r²SCAN gives PdAu2Zn3 (P4/mmm) a mean atomic volume of 15.1 Å³/atom.
Measurements on C4H16Cl4N2O2Pd (P21/c) find a volume of 10.51 Å³/atom (100 K, diffraction). r2SCAN+rVV10 predicts that C4H16Cl4N2O2Pd (P2_1/c) has a mean atomic volume of 10.2 Å³/atom.
r²SCAN gives La6NbO12 (R-3) a mean atomic volume of 16.1 Å³/atom.
r2SCAN+U predicts that Y3Ti3O8Se2 (P2_1/m) has a mean atomic volume of 14.4 Å³/atom.